NbWSe3Te (space group P3m1), +2% uniaxial strain along [1-100] by rev-vdW-DF2 → volume 22.6 Å³ per atom
monoclinic MoTiGe2Si2 (space group C2, monoclinic) by GGA-PBE → volume 14.8 Å³ per atom
hexagonal potassium copper selenide K5CuSe3 (space group P-62m, hexagonal) by r²SCAN → volume 35.5 Å³ per atom
ZnN4H8Br2 (space group C2/m), +1% biaxial strain in the (001) plane by r²SCAN → volume 10.5 Å³ per atom
HfOs2 (space group P63/mmc) by r²SCAN → volume 16.5 Å³ per atom
trigonal rubidium silver iodide RbAgI2 (space group P-3m1, trigonal) by GGA-PBE → volume 38.7 Å³ per atom
hexagonal thulium yttrium cobalt carbide TmY2Co13C2 (space group P6/mmm, hexagonal) by GGA-PBE → volume 12.6 Å³ per atom
perovskite NiKF3 (space group Pm-3m, cubic) by RPBE → volume 14.1 Å³ per atom
cubic cesium platinum chloride Cs2PtCl6 (space group Fm-3m, cubic), -0.75% strain applied along the [001] axis by SevenNet-l3i5 (machine-learned potential) → volume 32.6 Å³ per atom [lab value: unstrained Cs2PtCl6 (Fm-3m): volume 29.41 Å³/atom (diffraction)]
tetragonal MnRuSn4 intermetallic (space group I422, tetragonal) by GGA-PBE → volume 20.1 Å³ per atom
rhombohedral AgIn intermetallic (space group R-3m, rhombohedral) by GGA-PBEsol → volume 20.0 Å³ per atom
monoclinic ordered Cd0.5Zn0.5Se0.5Te0.5 (space group Pm, monoclinic) by GGA-PBE → volume 29.6 Å³ per atom
ZnCaSi2O6 clinopyroxene by PBE+D3(BJ) → volume 11.1 Å³ per atom [lab value: volume 11.10 Å³/atom (298 K, diffraction)]
cubic potassium sodium oxide KNaO (space group F-43m, cubic) by WC → volume 18.1 Å³ per atom
orthorhombic NbRuCoAg intermetallic (space group Pmmm, orthorhombic) by GGA-PBEsol → volume 14.1 Å³ per atom
monoclinic cadmium mercury sulfide CdHg5S6 (space group Pm, monoclinic) by PBE+D3(BJ) → volume 26.0 Å³ per atom